Simulation summary

## MoNb(100) surface (#65), 9.7 Å thin film
DFT (PBEsol) results
average DOS within approximately ±0.2 eV of the Fermi level: 1.313 states/eV per atom

## TiSb2, (101) film, about 11 Å thick, with Sn for the outermost Sb
DFT (PBE) results
average DOS within approximately ±0.2 eV of the Fermi level: 0.638 states/eV per atom

## AlWAs(110) surface (#107), 11.6 Å thin film
DFT (PBE) results
average DOS within approximately ±0.2 eV of the Fermi level: 0.573 states/eV per atom

## Al3Ni(010) surface (#11), 7.2 Å thin film
DFT (PBE) results
remark: doubtful
average DOS within approximately ±0.2 eV of the Fermi level: 0.503 states/eV per atom

## Al2Ru (Fm-3m), (110) surface, 8.2 Å film
DFT (PBEsol) results
average DOS within approximately ±0.2 eV of the Fermi level: 0.577 states/eV per atom

## C40 NbSi2(0001) surface, 8.8 Å thin film
DFT (PBE) results
average DOS within approximately ±0.2 eV of the Fermi level: 0.769 states/eV per atom

## 1T-PtSSe, 2D sheet, 3 layers thick
PBE+D3(BJ) results
remark: doubtful
average DOS within approximately ±0.2 eV of the Fermi level: 0.149 states/eV per atom

## ScInN2, (110) film, about 9 Å thick ({100} on the underlying cubic axes), with Ga for the outermost Sc
DFT (PBEsol) results
remark: doubtful
average DOS within approximately ±0.2 eV of the Fermi level: 0.072 states/eV per atom

## BiFeSbTe4 (#160), 2D sheet, 1L
optB88-vdW results
average DOS within approximately ±0.2 eV of the Fermi level: 0.638 states/eV per atom
spin polarization near the Fermi level: -75.76 %
max. atomic spin moment ms: 3.260 μ_B

## Pd2GeSi(100) surface (#4), 14.8 Å thin film
DFT (r2SCAN) results
average DOS within approximately ±0.2 eV of the Fermi level: 0.349 states/eV per atom

## Fe2TeSe(11-20) surface (#166), 5.5 Å thin film
DFT (PBEsol) results
remark: doubtful
average DOS within approximately ±0.2 eV of the Fermi level: 1.419 states/eV per atom

## rock salt ZrN (#225)
r²SCAN+rVV10 results
average DOS within approximately ±0.2 eV of the Fermi level: 0.322 states/eV per atom
average Fermi velocity: 10.51 10⁵ m/s

## Co (#225)
WC results
average DOS within approximately ±0.2 eV of the Fermi level: 1.148 states/eV per atom
average Fermi velocity: 3.737 10⁵ m/s
spin polarization near the Fermi level: -73.30 %
max. atomic spin moment ms: 1.660 μ_B
experiment: Co (cubic close-packed (fcc), nanocrystalline, Fm-3m): ordered moment 1.8 μB (film, 21.6 nm, for Co, 300 K, SQUID magnetometry)

## CrMo2 (#139)
WC results
average DOS within approximately ±0.2 eV of the Fermi level: 0.718 states/eV per atom
average Fermi velocity: 5.657 10⁵ m/s

## Zr2Ni (I4/mcm)
DFT (PBEsol) results
average DOS within approximately ±0.2 eV of the Fermi level: 1.027 states/eV per atom

## L10 FeNi(110) surface (#123), 5.2 Å thin film
DFT (LDA) results
average DOS within approximately ±0.2 eV of the Fermi level: 1.090 states/eV per atom
spin polarization near the Fermi level: -48.80 %
max. atomic spin moment ms: 2.827 μ_B

## NbTa(100) surface (#11), 11.2 Å thin film
DFT (PBEsol) results
average DOS within approximately ±0.2 eV of the Fermi level: 1.276 states/eV per atom

## GaFe(110) surface (#221), 8.1 Å thin film
DFT (LDA) results
average DOS within approximately ±0.2 eV of the Fermi level: 1.059 states/eV per atom
spin polarization near the Fermi level: -39.52 %
max. atomic spin moment ms: 2.252 μ_B

## zinc blende TaC(110) surface, 8.5 Å thin film
WC results
average DOS within approximately ±0.2 eV of the Fermi level: 0.344 states/eV per atom

## ZnCu(11-20) surface (#166), 6.6 Å thin film
DFT (PBEsol) results
average DOS within approximately ±0.2 eV of the Fermi level: 0.379 states/eV per atom

## BiCu (P63/mmc), (11-20) surface, 6.6 Å film
WC results
remark: doubtful
average DOS within approximately ±0.2 eV of the Fermi level: 0.563 states/eV per atom

## TaWMo2 (Cmm2), (010) surface, 4.6 Å film
DFT (LDA) results
average DOS within approximately ±0.2 eV of the Fermi level: 0.994 states/eV per atom

## CuPd2Li(110) surface (#225), 8.5 Å thin film
DFT (r2SCAN) results
remark: doubtful
average DOS within approximately ±0.2 eV of the Fermi level: 0.461 states/eV per atom

## Ni2GeSi(100) surface (#4), 9.3 Å thin film
DFT (PBEsol) results
average DOS within approximately ±0.2 eV of the Fermi level: 0.406 states/eV per atom